| Formula | Space group | Case | experimental value | Theory | Remark | Result |
|---|---|---|---|---|---|---|
| dipalladium silicide | P-62m | - | - | optB88-vdW | - | magnetic moment 0.00 μB per atom |
| Tl$_{2}$CdSnSe$_{4}$ | I-42m | - | - | PBE+D3 | - | formation energy -0.45 eV per atom |
| CsInCl3 | I4/m | - | - | optB86b-vdW | - | formation energy -1.68 eV per atom |
| zircon-type yttrium chromate(V) | - | - | volume 13.17 Å³/atom (diffraction) | BLYP | - | volume 13.8 Å³ per atom |
| LiV3O8 | P21/m | - | volume 11.48 Å³/atom (diffraction) | RPBE | - | volume 12.6 Å³ per atom |
| potassium triborate | P2$_{1}$/c | - | - | HSEsol | - | lattice constant a 9.280 Å; lattice constant b 6.626 Å; lattice constant c 21.020 Å; cell angle β 94.18 degrees |
| TiRh$_{3}$ | Pm-3m | - | Debye temperature 526 K (calorimetric) | r²SCAN | - | longitudinal speed of sound 6.41 km/s; transverse speed of sound 3.61 km/s; Debye temperature 493 K |
| RhSn$_{2}$ | I4/mcm | - | - | r²SCAN | - | formation energy -0.35 eV per atom |
| elemental rhodium | Fm-3m | - | shear modulus 147.1 GPa (fcc), Young's modulus 379 GPa (fcc, 293 K), Poisson's ratio 0.26 (polycrystal, 295 K), C11 413 GPa (fcc, 300 K), C12 194 GPa (fcc, 300 K) | optB88-vdW | - | isotropic shear modulus 148 GPa; isotropic Young's modulus 373 GPa; isotropic Poisson's ratio 0.260; elastic constant C11 408 GPa; elastic constant C12 184 GPa; elastic constant C13 184 GPa |
| zinc-blende gallium(III) antimonide | F-43m | on the r2SCAN+rVV10 structure | band gap 0.7 eV (sphalerite) | HSE06, changed by as much as spin-orbit coupling changes the semilocal one | - | calculated band gap 0.66 eV |
| Mo$_{5}$Ge$_{3}$ | P6$_{3}$/mcm | - | - | r2SCAN0 | - | volume 15.0 Å³ per atom |
| Cr$_{5}$Ge$_{3}$ | I4/mcm | - | - | HSE06+D3 | - | formation energy -0.09 eV per atom |
| Ba3Bi2TeO9 | P-3c1 | on the r2SCAN structure | - | HSE06 with spin-orbit coupling | - | calculated band gap 2.22 eV |
| Nb$_{2}$AlC MAX phase | - | - | - | rev-vdW-DF2 | without LO-TO splitting | highest zone-center phonon 639 cm⁻¹ |
| AlVTe2O8 | P21/c | - | - | PBEsol | - | formation energy -1.88 eV per atom |
| strontium dinitrate | Pa-3 | - | volume 13.09 Å³/atom (diffraction) | AM05 | - | volume 13.4 Å³ per atom |
| pyrope (Mg$_{3}$Al$_{2}$Si$_{3}$O$_{12}$) | - | - | - | rev-vdW-DF2 | without LO-TO splitting | highest zone-center phonon 1031 cm⁻¹ |
| xenotime ytterbium(III) phosphate | - | - | a = 6.809, c = 5.964 Å (diffraction) | rev-vdW-DF2 | - | lattice constant a 6.861 Å; lattice constant c 6.033 Å |
| alpha′-NaV$_{2}$O$_{5}$ | - | - | - | r2SCAN+rVV10 | - | spin moment of V 0.35 μB |
| ZnCr2O4 | Fd-3m | - | highest zone-centre phonon 688 cm⁻¹ (cubic spinel, single crystal, 300 K, Raman scattering) | HSEsol | without LO-TO splitting | highest zone-center phonon 715 cm⁻¹ |
| thallous telluride | C2/c | - | - | PBE | - | lattice constant a 16.271 Å; lattice constant b 9.199 Å; lattice constant c 32.271 Å; cell angle β 98.54 degrees |
| B2 TiOs | Pm-3m | - | - | r2SCAN, corrected for spin-orbit coupling | - | formation energy -0.80 eV per atom |
| orthorhombic yttrium barium cuprate | - | - | longitudinal speed of sound 4.2 km/s (ceramic, 300 K), transverse speed of sound 2.6 km/s (ceramic, 300 K), Debye temperature 375 K (calorimetric) | r2SCAN+rVV10 | - | longitudinal speed of sound 5.88 km/s; transverse speed of sound 3.24 km/s; Debye temperature 452 K |
| YNiAl | P-62m | - | - | PBE | - | formation energy -0.61 eV per atom |